Relaxed structures from a DFT study of I on Se's site in As2Se3 (C2/m)

They can include metastable forms and reference structures, such as a clean host or a free molecule. Learned potentials proposed many of the starting structures, and made any amorphous part.

A periodic cell (As20ISe29, charge +1), relaxed in DD-RSH-CAM with forces of up to 0.11 eV/Å left:
50
Lattice="-0.8078 0 9.4708 6.8407 -9.333 0.0162 6.8407 9.333 0.0162" pbc="T T T"
Se 4.987 -5.634 0.264
Se 5.034 -1.884 0.298
Se 11.799 0.003 0.29
Se 5.035 1.888 0.297
Se 4.988 5.636 0.262
As 9.514 -3.682 1.27
As 9.513 3.685 1.269
As 2.791 -2.006 1.446
As 9.518 0.002 1.352
As 2.79 2.007 1.447
Se 7.095 -3.735 2.736
Se 7.092 3.737 2.733
Se 7.14 -7.461 2.759
Se 7.091 0 2.759
Se 7.138 7.463 2.759
Se 3.448 -3.731 3.174
Se 10.292 -1.856 3.208
Se 3.502 -0.001 3.225
Se 10.289 1.857 3.207
Se 3.451 3.73 3.175
As 8.045 -5.579 4.106
As 8.066 -1.872 4.096
As 1.272 0 4.1
As 8.063 1.873 4.095
As 8.042 5.58 4.105
As 4.844 -5.621 5.423
As 4.843 -1.892 5.419
As 11.587 0.001 5.352
As 4.843 1.893 5.42
As 4.842 5.623 5.422
Se 9.437 -3.746 6.26
Se 2.631 -1.856 6.28
Se 9.384 0.001 6.281
Se 2.631 1.856 6.278
Se 9.439 3.75 6.26
Se 5.747 -7.489 6.737
Se 5.747 7.491 6.736
Se 5.798 -3.759 6.784
Se 5.735 0 6.845
Se 5.798 3.76 6.784
As 3.451 0 8.15
As 3.351 -3.754 8.151
As 10.156 -1.847 8.159
As 10.156 1.847 8.159
As 3.353 3.751 8.151
I 0.758 0 9.044
Se 7.905 -5.585 9.241
Se 7.848 -1.866 9.185
Se 7.848 1.864 9.185
Se 7.903 5.584 9.238

A periodic cell (As20ISe29, charge -1), relaxed in DD-RSH-CAM:
50
Lattice="-0.8078 0 9.4708 6.8407 -9.333 0.0162 6.8407 9.333 0.0162" pbc="T T T"
Se 4.995 -5.621 0.225
Se 5.057 -1.866 0.19
Se 5.061 5.646 0.182
Se 5.102 1.778 0.315
Se 11.809 0.084 0.362
As 9.594 -3.669 1.263
As 9.545 0.007 1.285
As 2.873 2.03 1.359
As 9.596 3.819 1.416
As 2.821 -2.067 1.542
Se 7.237 -3.742 2.709
Se 7.18 -7.437 2.845
Se 7.118 3.729 2.821
Se 7.181 7.463 2.845
Se 7.099 -0.028 2.859
Se 3.745 -3.742 2.975
Se 3.59 3.72 3.087
Se 10.404 -1.876 3.168
Se 3.552 -0.026 3.333
Se 10.32 1.879 3.288
As 8.197 -5.582 4.086
As 8.196 -1.879 4.098
As 1.328 0.03 4.195
As 8.1 1.852 4.178
As 7.792 5.583 4.332
As 5.397 5.596 5.16
As 4.655 -1.909 5.347
As 11.535 0 5.28
As 4.784 1.875 5.337
As 4.626 -5.633 5.372
Se 9.339 -0.05 6.226
Se 2.574 1.942 6.196
Se 2.484 -1.882 6.293
Se 9.266 3.72 6.341
Se 9.275 -3.732 6.469
Se 5.694 -7.465 6.624
Se 5.783 7.474 6.644
Se 5.634 -3.78 6.724
Se 5.828 3.745 6.714
Se 5.674 0.007 6.761
As 10.132 -1.982 7.992
As 3.319 3.915 7.977
As 3.294 -3.753 8.113
As 3.484 0.005 8.223
As 10.152 1.837 8.26
I 0.71 0.044 9.06
Se 7.877 -1.85 9.207
Se 7.859 1.825 9.213
Se 7.932 -5.602 9.261
Se 7.861 5.596 9.33
